orthorhombic Ag2SO4 [Fddd], (001) surface, 6.1 Å film
functional: PBE
ionisation energy: 6.48 eV

sphalerite (zinc sulfide), (110) face, 9.5 Å thin film
functional: PBE+D3(BJ)
ionisation energy: 6.02 eV
measured: ionisation energy 7.5 eV ((110) face, photoemission)